Q: What does HSE06 give for AcTlTe$_{2}$ (P6$_{3}$/mmc)?
A: The calculated E$_{g}$ (direct) is 2.48 eV.

Q: What does HSE06 give for TaAlY$_{2}$O$_{7}$ (P2$_{1}$)?
A: The calculated E$_{g}$ (direct) is 5.13 eV and the calculated SOC-corrected band gap is 5.07 eV.

Task: estimate the HSE06 result for rock-salt strontium telluride.
Answer: calculated E$_{g}$ (direct) 3.29 eV and mass density 4.76 g/cm^3
When it is measured, the smallest direct gap is 3.6 eV (optical spectroscopy) and the density is 4.83 g/cm³ (rock-salt).

Task: estimate the HSE06 result for B2TeSe4 (I4/m).
Answer: calculated E$_{g}$ (direct) 2.10 eV

Task: estimate the r2SCAN+rVV10 result for LiGeBr3 (Pnma).
Answer: calculated E$_{g}$ (direct) 3.58 eV

Task: estimate the HSE06 result for zirconium silicate (I4$_{1}$/amd).
Answer: calculated E$_{g}$ (direct) 6.73 eV

Q: What does HSE06 give for NbON (Pca21)?
A: The calculated E$_{g}$ (direct) is 2.33 eV.
Measurements on NbON (P21/c) find an optical gap of 2.1 eV (at an unstated temperature, on a film).

Q: What does HSE06 give for lithium chromate (Cmcm)?
A: The calculated E$_{g}$ (direct) is 3.88 eV.